Within PBEsol, ZrSnS3 (space group Pnma) is found to have an a of 9.196 Å, a length of lattice vector b of 3.692 Å and a c of 13.614 Å. In experiments on ZrSnS3 (Pnma), a = 9.188, b = 3.717, c = 13.839 Å (diffraction, on the paper's own axes).